Computed values

According to HSEsol, cubic InLiSn [#216] has a D(E) averaged from about 0.2 eV below to about 0.2 eV above E_F of 0.376 states/eV per atom and a mean Fermi velocity ⟨v_F⟩ of 12.61 10⁵ m/s.
According to PBEsol, wurtzite InSb [P63mc] (+3% shear strain between [0001] and [1-100]) (remark: without LO-TO splitting) has a highest optical phonon frequency at Γ of 175 1/cm. Measurements on unstrained InSb (zincblende, F-43m) find a highest zone-centre phonon of 179.6 cm⁻¹ (300 K, polarized micro-Raman).
At the HSE06 level, rhombohedral AgAlS₂ [#166] (-2.4% uniaxial deformation along [1-100]) shows a calculated E_g (direct) of 3.063 eV, a strain energy per atom of 3.545 meV/atom and a uniaxial stress (tension positive) of -2.240 GPa. As measured, unstrained AgAlS2 (chalcopyrite, I-42d) has a band gap of 3.13 eV.
According to HSE12, Co3TlAl2 [P4/mmm] has a single-crystal elastic constant C33 of 276.1 GPa, a single-crystal elastic constant C44 of 79.53 GPa, a Poisson's ratio from the Hill-averaged bulk and shear moduli of 0.269, a polycrystalline longitudinal elastic wave velocity v_l of 5.570 km s⁻¹, a v_t (polycrystal) of 3.132 km s⁻¹ and an elastic Debye temperature θ_D of 446.5 K.